Calculated properties

compound  symmetry  case  functional  remark  mean atomic volume [Å3/atom]  measured
O₄Sn₃Zn  P4mm, No. 99  -  PBE+D3(BJ)  -  17.2  -
trirutile CoO₆Ta₂  -  uniaxial strain ε = +0.75% along [100]  MACE-MPA-0 (machine-learned potential)  -  11.8  unstrained CoO6Ta2 (P42/mnm): volume 11.43 Å³/atom (diffraction)
AgCuNiSn  F-43m, No. 216  biaxially strained by +1% in the (001) plane  PBE  -  15.4  -
S₂Ti  P-3m1, No. 164  uniaxial strain ε = -2.4% along [1-100]  GFN1-xTB (tight binding)  doubtful: it relaxed to a cell whose proportions differ from the given one's by over 8%  17.1  unstrained S2Ti (P-3m1): volume 19.14 Å³/atom (diffraction)
NiAs-type MoN  P63/mmc  +1.5% biaxial strain in the (11-20) plane  PBEsol  -  10.0  unstrained MoN (P63mc): volume 10.01 Å³/atom (diffraction)
AlCu₂GaS₄  I-4, No. 82  -  PBEsol  -  18.2  -
Cl₆Rb₂Sn  P4/mnc, No. 128  -  PBE  -  31.5  Cl6Rb2Sn (Fm-3m): volume 28.94 Å³/atom (diffraction)
Ge₂PdSi₂Ti₃  Pm, No. 6  -  MACE-MPA-0 (machine-learned potential)  -  16.2  -
rutile O₂Rh  -  -  PBE  -  10.7  -
cubic O₃SrTi  Pm-3m, No. 221  biaxially strained by +1.5% in the (111) plane  PBEsol  -  12.1  unstrained O3SrTi (Pm-3m): volume 11.91 Å³/atom (diffraction)
N₂SiZn  R3m, No. 160  -  PBE  -  10.8  -
C₅Ge₃Hf₂Si₆  P3m1, No. 156  -  PBE  -  14.7  -
SSe₅TiZr₂  Cm, No. 8  uniaxial strain ε = +2% along [010]  PBE+D3(BJ)  -  23.0  -
MnFe3  C2/m  -  r2SCAN  -  10.0  -
SrAl2ZrO6  R32  -  MACE-MPA-0+D3(BJ) (machine-learned potential)  -  10.3  -
Nb₃P₅Ta₂  R-3m, No. 166  -  r2SCAN  -  16.2  -
In₃Ni₂Pd  Cmmm, No. 65  biaxially strained by +1% in the (001) plane  PBEsol  -  18.1  -
BaO₆SrTi₂  P4/mmm, No. 123  -  LDA  -  11.9  -
Y4PTe3  Pm-3m  -  PBE  -  27.7  -
Ti4CN3  Cmmm  -  PET-OMat-S (machine-learned potential)  -  9.8  -
AlGaSb₂  P2/m, No. 10  -  PET-OMat-S (machine-learned potential)  -  30.6  -
CuAu-type GaInP₂  -  -  PET-OMAD-S+D3(BJ) (machine-learned potential)  -  22.0  -
Bi4PO4Br  C2/m  -  SevenNet-0 (machine-learned potential)  -  19.0  -
Cl₂CuN₂Rh₂  R3m, No. 160  biaxially strained by +0.75% in the (11-20) plane  PET-OMAD-S (machine-learned potential)  -  13.8  -
H₄K₂Pd  I4/mmm, No. 139  -  PBEsol  -  18.1  -
GeSn  P3m1, No. 156  -  GFN1-xTB (tight binding)  -  28.5  -
Cu₃Ni₃Sn₂  Pm, No. 6  uniaxial strain ε = -0.75% along [001]  PBEsol  -  13.0  -
AsCNb₂ MAX phase  -  -  AM05  -  14.1  -
Au₃Co₃Sn₂  Amm2, No. 38  uniaxial strain ε = -1% along [100]  MACE-MPA-0 (machine-learned potential)  -  17.2  -
O₂Sn  P3₂21, No. 154  -  MACE-MPA-0 (machine-learned potential)  -  19.4  O2Sn (P42/mnm): volume 11.92 Å³/atom (diffraction)
BPt₃Y  R-3m, No. 166  -  PET-OMat-S (machine-learned potential)  -  16.3  -
Al₄C₂Ge  R3m, No. 160  -  PBE  -  14.7  -